Calculated properties

r²SCAN gives alpha-zinc pyrovanadate in No. 15 an incompressibility of 62 GPa. In the lab, it shows a bulk modulus of 58 GPa (powder, synchrotron XRD under pressure).